Simulation summary

crystal, symmetry, case, functional, volume per atom [Å³/atom], observed
ZnTe, F-43m, +1.5% biaxial strain in the (001) plane, PBE, 29.9, unstrained ZnTe (F-43m): volume 28.22 Å³/atom (diffraction)
Cd₂Hg₃ZnTe₆, "P3m1, trigonal", "P3m1-ordered, unlike-pair fraction 40%", PET-OMAD-S (machine-learned potential), 33.4, -
Fe₄PtNi₃, "Cmmm, orthorhombic", uniaxially strained by -1% along [010], PBE, 12.0, -
Pb2SSe, R-3m, -, r²SCAN, 28.0, -
Ce₃ZrO₈, "C2/m, monoclinic", (100)-plane biaxial strain: +1.5%, PET-OMat-S (machine-learned potential), 13.1, -
PbZnS₂, "P3m1, trigonal", -, optB88-vdW, 27.3, -
Ru7Ir3, P-6m2, -, PBEsol, 13.6, -
BaScIr₆Si₄, "P6/mmm, hexagonal", -, PBEsol, 16.4, -